DFT results

Formula, Symmetry, Case, Theory, Remark, Result, experimental value
MgCdTe2, R3m, -, HSE06, -, calculated lowest direct bandgap 2.046 eV, -
TaNbP2, Cm, -, r2SCAN+SOC, -, "near-Fermi-level density of states (DOS, window half-width ≈ 0.4 eV) 0.187 states/eV per atom", -
Sr2ZrTiO6, I4/m, "neutral titanium-on-zirconium antisite defect (Ti_{Zr}), 40-atom cell", PBEsol, -, calculated widest gap in the density of states around EF 2.387 eV; calculated energy gap between occupied and unoccupied states 2.387 eV, -
Ag2In5, C2/m, "(100) surface plane, 10.0 Å film", r²SCAN, "doubtful: the cells may differ in a second way, such as a distortion that only some of them made, so their differences needn't come from the stated change", γ_surf 0.4 J m⁻², -
InSb-I, -, "substitutional phosphorus impurity at the antimony site (P_{Sb}), 1 in 16", PBEsol, doubtful, energy of substitution -0.1 eV, -
Cd6SeS5, P31m, -, r2SCAN+rVV10+SOC, -, effective mass of electrons 0.15 m_0, -
MoSi3C4, P3m1, "neutral vacant molybdenum site (Va_{Mo}), 32-atom cell, from the pure elements", PBEsol, -, defect formation energy 2.9 eV, -
cubic SrSnO3, Pm-3m, -, PBE, -, unit cell dimension a 4.112 Å; crystal density 6.074 g/cm³; ⟨dNN⟩ 2.226 Å; average distance between Sr and its 12 nearest neighbours 2.908 Å, "SrSnO3 (perovskite, Pnma): density = 6.434 g/cm³ (from unit-cell volume)"
MnFeNi, I4mm, -, PBEsol, doubtful, unit cell dimension a 2.433 Å; length of lattice vector c 10.60 Å; crystal density 8.974 g/cm³; ⟨dNN⟩ 2.433 Å; shortest interatomic contact 2.433 Å, -
zircon-type ZrSiO4, -, "(110) surface plane, 7.0 Å film", r²SCAN, -, γ_surf 1.4 J m⁻², -
MgCuAs, P4/nmm, "(001) surface plane, 18.7 Å film", PBEsol, -, ⟨dNN⟩ 2.591 Å; slab thickness between the outermost nuclei 16.25 Å; shortest interatomic contact 2.519 Å, -
FeNi, R-3m, "(11-20) surface, 8.8 Å film", PBE, -, work function 4.3 eV, -
TaB, -, "(001) surface slab, about 8 Å thick, with Nb for the outermost Ta", PBEsol, -, ⟨dNN⟩ 2.058 Å; out-of-plane distance between the outermost atoms 6.172 Å; first-neighbor distance from a substitutional site to the film's host atoms 2.312 Å, -
CaZnC2O6, R-3, -, PBEsol, -, static k value 10, -
MgZnO2, I41/amd, "(001) surface plane, 6.5 Å film", PBE, -, ⟨dNN⟩ 2.123 Å; slab thickness between the outermost nuclei 4.430 Å; shortest interatomic contact 2.087 Å, -
L12 LaSn3, -, "(111) surface plane, 10.9 Å film", PW91, -, work function 3.6 eV, -
AlBN2, Cm, -, PBEsol, -, cell volume per atom 9 A^3/atom, -
V2MnCo, P4/mmm, "(110) surface plane, 6.1 Å film", MACE-MPA-0 (machine-learned potential), -, γ_surf 2.3 J m⁻², -
GaTe, -, "neutral tellurium-on-gallium antisite defect (Te_{Ga}) in a sheet, 36-atom cell", PBEsol, -, out-of-plane distance between the outermost atoms 5.827 Å; mean outward relaxation of the nearest neighbours around the defect 0.262 Å; largest displacement magnitude among host-lattice atoms 0.893 Å, -
cubic GaN, -, -, PBEsol, -, cell volume per atom 11 A^3/atom, GaN (P63mc): volume = 11.52 Å³/atom (diffraction)
Ru2FeSn, Fm-3m, "(110) surface plane, 8.7 Å film", MACE-MPA-0 (machine-learned potential), -, γ_surf 1.6 J m⁻², -
Sn2GeSi21, Cm, -, PW91, doubtful: the gap is so narrow that the bands may be inverted, effective mass of electrons 0.30 m_0, -
RhCo2, -, "(001) surface slab, about 12 Å thick ({110} on the underlying cubic axes), with Ru for the outermost Co", WC, -, "near-Fermi-level density of states (DOS, window half-width ≈ 0.2 eV) 1.478 states/eV per atom; degree of spin polarisation around EF -10.50 %; largest local spin magnetic moment μ_spin 1.719 Bohr magnetons", -
Al6As5P, Cm, "(010) surface plane, 6.0 Å film", PBE+D3(BJ), doubtful: it includes the strain energy of another functional's geometry, γ_surf 1.0 J m⁻², -
Mo, Im-3m, "(110) surface plane, 4.5 Å film", PBE, -, ⟨dNN⟩ 2.559 Å; slab thickness between the outermost nuclei 2.012 Å; shortest interatomic contact 2.559 Å, -
CdZn2Te3, P3m1, "(11-20) surface plane, 4.3 Å film", PBE0@PBE, -, electron affinity χ 2.4 eV, -
2H-WS2, P63/mmc, "neutral S vacancy, 24-atom cell, S-rich", PBE+D3(BJ), -, defect formation energy 3.5 eV, -
Na4SnS4, P-421c, -, WC, doubtful: it includes the strain energy of another functional's geometry, formation enthalpy -1.0 eV per atom, -
MnAu2Al, Fm-3m, "(110) surface, 8.9 Å film", PBE, -, work function 4.5 eV, -
HfZrNbN3, P3m1, "(11-20) surface plane, 6.4 Å film", r²SCAN, -, "near-Fermi-level density of states (DOS, window half-width ≈ 0.2 eV) 0.503 states/eV per atom", -
zinc-blende GaAs, F-43m, "(110) surface, 12.2 Å film", WC, -, calculated lowest direct bandgap 0.878 eV, "bulk GaAs (sphalerite, F-43m): band gap = 1.42 eV (298 K)"
Hf2CH, R-3m, -, PET-MAD-S 1.6 (machine-learned potential), -, cell volume per atom 12 A^3/atom, -